1. Ta₂Nb₃C₅ in No. 71: PET-OMAD-S (machine-learned potential) volume 11 Å³ per atom
2. Si₂GeN₄ in No. 11, -2.4% equibiaxial strain in (100): PET-OMat-S (machine-learned potential) volume 11 Å³ per atom
3. Pb₃Mo₂O₇ in No. 139: MACE-MPA-0 (machine-learned potential) volume 15 Å³ per atom
4. WTiS₃Se in No. 156, under an applied pressure of 6 GPa: rev-vdW-DF2 volume 17 Å³ per atom
5. RuCo₃Si₄ in No. 146, +1.5% equibiaxial strain in (101̄0): PBEsol volume 11 Å³ per atom
6. HfSn3O8 in Cmmm, at 1.5 GPa: r2SCAN volume 11 Å³ per atom
7. chalcopyrite CuInSe2 in I-42d, -1% uniaxial strain along [001]: r2SCAN volume 25 Å³ per atom [experiment: unstrained CuInSe2 (I-42d): volume = 24.29 Å³/atom (diffraction)]
8. KBaI2Br in P4/mmm: AM05 volume 56 Å³ per atom
9. GeSnO4 in P21: PBE volume 17 Å³ per atom
10. 6H-silicon carbide in No. 186, initial structure: P63mc, variant 1: WC volume 10 Å³ per atom [experiment: volume = 10.36 Å³/atom (6-layer polytype, diffraction)]
11. PtNi₃Al₄ in No. 123, +0.8% equibiaxial strain in (001): LDA volume 12 Å³ per atom
12. α-cristobalite silica, +2.4% equibiaxial strain in (001): Vashishta (force field) volume 14 Å³ per atom [experiment: unstrained SiO2 (P41212): volume = 14.40 Å³/atom (338 K, diffraction)]